Calculations on Sc2InAl3N6 (Cm, No. 8) with DFT-PBEsol yield an energy of formation of -1.24 eV per atom.
With DFT (LDA), we obtain for Bi2MnAlO6 (P4/mmm, No. 123) a density of 9.357 g/cm³, a mean distance to the nearest neighbour of 2.028 Å, a lattice constant a of 3.757 Å, a lattice constant c of 7.493 Å and a mean distance from the Bi site to its 12 nearest neighbours of 2.654 Å.
With DFT-PBE, we obtain for Li2Cr3NbO8 (R-3m, No. 166) (remark: not the ground state) a density of 4.319 g/cm³, a mean distance to the nearest neighbour of 1.998 Å, a lattice constant a of 5.972 Å, a lattice constant c of 14.59 Å and a mean distance from the Cr site to its 6 nearest neighbours of 2.014 Å.
With SevenNet-l3i5 (machine-learned potential), we obtain for hafnium germanate (HfGeO4) (R-3m, No. 166) an energy of formation of -2.20 eV per atom.
Calculations on RbCuMnS2 (I-4m2, No. 119) with mBJ yield a largest spin moment on one atom of 4.290 μB.
With Tersoff (force field), we obtain for wurtzite GaAs (P63mc) (+1.5% biaxial strain in the (0001) plane, other dimensions held) (remark: without LO-TO splitting) a top optical phonon of 337 cm⁻¹. Measurements on GaAs (P63mc) find a highest zone-centre phonon of 267 cm⁻¹ (nanostructure, Raman scattering at room temperature).
Calculations on lead zirconate titanate 50/50 (Pb2ZrTiO6) (Imm2, No. 44) (+0.75% [001]/[010] shear strain) with DFT-PBE yield a mean electron mass of 0.94 electron masses.
With DFT-PBE, we obtain for ErNiGa (Pnma) a lattice constant a of 6.775 Å, a lattice constant b of 4.257 Å and a lattice constant c of 7.320 Å.
With rev-vdW-DF2, we obtain for ordered Ge0.5Si1.5C3 (R3m, No. 160) a lattice constant a of 2.816 Å, a lattice constant c of 44.41 Å, a density of 3.740 g/cm³ and a mean distance to the nearest neighbour of 1.744 Å.
Calculations on In8Te3Se3S2 (P3m1, No. 156) ([1-100] axis strained uniaxially by -2.4%) with optB88-vdW yield an energy relative to the unstrained cell of 2.786 meV/atom and a uniaxial stress, positive in tension of -1.141 GPa.
Calculations on TiCoNiSi6 (P3m1, No. 156) (external pressure of 2.5 GPa) with DFT-PBE yield a lattice constant a of 3.670 Å, a lattice constant c of 10.80 Å, a density of 4.403 g/cm³ and a mean distance to the nearest neighbour of 2.325 Å.
Calculations on PbMnPtO4 (Pbam, No. 55) with PBE+U yield a calculated gap between filled and empty bands at the mesh's k-points, which can be wider than the band gap (0 if under 0.1 eV) of 0.96 eV.
Calculations on SnGe3SSe3 (Pm) (+3.6% uniaxial strain along [010], other dimensions held) with DFT (LDA) yield an energy relative to the unstrained cell of 7.672 meV/atom and a uniaxial stress, positive in tension of 3.145 GPa.
With DFT-r2SCAN, we obtain for YP (Fm-3m) a Poisson's ratio (Hill average) of 0.211, a longitudinal speed of sound in a polycrystal of 6.370 km/s, a transverse speed of sound in a polycrystal of 3.854 km/s and an elastic Debye temperature of 446.5 K.
Calculations on MgRh6P4 (P-6m2, No. 187) with DFT-PBEsol yield a density of states within about 0.4 eV of the Fermi level of 0.438 states/eV per atom.
With DFT-PBEsol, we obtain for Sc3BN4 (Pm, No. 6) a hole mass (harmonic mean over directions) of 0.927 m_e.